First-principles data

With PBE+D3(BJ), we obtain for ZrPtSe4 (P2/m) ([001]–[010] shear strain: +2.25%) (remark: without LO-TO splitting) a highest zone-center phonon frequency of 241 cm-1. Calculations on ordered Ga0.75Al0.25N (Amm2) (+1% [010] uniaxial strain) with DFT-PBEsol yield a lattice constant a of 3.163 Å, a lattice constant b of 6.382 Å, a lattice constant c of 8.873 Å, a density of 5.418 g/cm³, a mean distance to the nearest neighbour of 1.922 Å and a shortest distance from Al to its first shell of neighbours of 1.904 Å. With AM05, we obtain for B2 W0.5Mo0.5 (Pm-3m) (CsCl-type starting geometry) a formation energy of -0.01 eV/atom. With TPSS, we obtain for Ag (silver) (2 GPa) a volume of 16.8 Å³/atom. As measured, Ag (Fm-3m) at ambient pressure has a volume of 17.06 Å³/atom (diffraction).